First-principles data

Crystal  Symmetry  Case  Functional  Remark  Calculated band gap [eV]  experiment
Sc2AsPO8  I-4m2, no. 119  +2% uniaxial strain along [100]  optB88-vdW  -  3.77  -
intermetallic MnFePd3Co3  P2/m, no. 10  +4.5% biaxial strain in the (010) plane  DFT-LDA  -  0.00  -
ordered Cd0.5Zn0.5WO4  P2, no. 3  -0.8% uniaxial strain along [001]  DFT (PBE)  -  2.92  -
TiSiO4  Cmmm, no. 65  at 5 GPa  GW (G₀W₀@PBE)  -  2.90  -
ruthenium nickel silicide (RuNiSi4)  R-3m, no. 166  at 12 GPa  AM05  -  0.00  -
copper lead tin telluride (Cu2PbSnTe4)  I-4, no. 82  -  DFT (PBEsol)  -  0.00  -
ordered LaCl1.5I1.5  Amm2, no. 38  +1.5% uniaxial strain along [100]  LDA (VWN)  -  1.81  -
intermetallic TiMo4  R-3m, no. 166  at 6 GPa  r2SCAN meta-GGA  -  0.00  -
ε-Fe3N  -  -  RPBE  -  0.00  -
ordered Sn0.5Ge0.5Se  Pmc2_1, no. 26  -1% uniaxial strain along [100]  HSE06@PBE  -  0.97  -
Ge3NbO8  P-4m2, no. 115  on the lattice of Hf3NbO8  DFT (PBE)  -  0.00  -
HgTe  P3221  +1% biaxial strain in the (0001) plane  DFT-LDA  doubtful: it relaxed to a cell whose proportions differ from the given one's by over 8%  0.00  unstrained HgTe (F-43m): band gap = 0 eV (a semimetal, at an unstated temperature)
γ-CuBr  -  +1% biaxial strain in the (111) plane  GFN1-xTB (tight binding)  -  2.17  unstrained CuBr (zinc blende, F-43m): band gap = 3.05 eV (298 K)
calcium cadmium tin fluoride (Ca2CdSnF8)  P4mm, no. 99  on the lattice of Ca2PbSnF8  HSE06@PBE  -  3.38  -
Ga3PO7  R3m  +3% biaxial strain in the (0001) plane, other dimensions held  HSE06@PBE  -  4.19  -
wurtzite SnC  P63mc  -  PBE0@PBE  -  2.13  -